Computed values

- Hg3STe2 (space group Cmc21), (010) surface, 7.7 Å film: r²SCAN+D3(BJ) CBM depth below vacuum 4.3 eV
- L10 NiFe (space group P4/mmm), vanadium replacing Ni, 12.5% V: PBEsol+DMFT maximum long-time d-shell magnetic moment in the paramagnetic phase 1.951 μ_B, largest instantaneous d-electron local moment 2.437 μ_B
- AgNiTe2 (space group R-3m), neutral O at an interstitial site, 28-atom cell: r2SCAN max. displacement of host atoms 0.458 angstrom
- β-GaSe (space group P63/mmc): HSE06+D3(BJ) calculated largest spacing between adjacent energy levels near the Fermi level 1.771 eV, calculated energy gap between occupied and unoccupied states 1.771 eV; vs experimental value: band gap = 1.98 eV (295 K, optical absorption)
- Be17Ta2 (space group R-3m), neutral vacant Be site (12-fold site), 38-atom cell, Ta-rich: PBEsol E_form 1.6 eV
- K2BaTa3O9 (space group P-3m1), W replacing Ta (site 2 of 2), 1 in 6: HSE06 density of states within about 0.4 eV of the Fermi energy 0.139 states/eV per atom
- Co5Ga4Al (space group P4/mmm), (101) surface, 11.1 Å film: HSE06 (remark: doubtful) work function 4.2 eV
- CaRh6As4 (space group P-6m2): optB88-vdW density of states within about 0.4 eV of the Fermi energy 0.482 states/eV per atom
- MgSc2In (space group Pmmm), neutral Mg interstitial, 32-atom cell: AM05 density of states within about 0.4 eV of the Fermi energy 0.914 states/eV per atom
- Sr2ZrTiO6 (space group I4/m), neutral vacant O site (4-fold site), 30-atom cell: PBEsol (remark: doubtful: the moment doesn't fit the electron count, so bands are partly filled on this k-mesh) net spin magnetisation per cell 0.585 μ_B, largest single-site spin moment (m_max) 0.111 μ_B
- MnPt2Al (space group P4/mmm), (110) surface, 8.0 Å film: LDA (remark: not the ground state) net spin moment 1.0 μB/atom
- Ba3SrO4 (space group Cmmm): MN12-SX calculated E_gap 3.1 eV